Simulation summary

LaCrGe3 (P6_3/mmc, No. 194) by r²SCAN → centroid of the phonon DOS 154 cm^-1, Debye temperature from the mean phonon frequency 296 K, largest phonon DOS gap 0 cm^-1, ZPVE 28.7 meV per atom, constant-volume specific heat (Cv, 298 K) 0.290 J/(g K); vs expt.: Debye temperature = 253 K (polycrystal, calorimetric, relaxation calorimetry)
Zn2MnS3 (Cc, No. 9) by r²SCAN → Zn phonon band center 147 cm^-1, Mn phonon band center 168 cm^-1, S phonon band center 266 cm^-1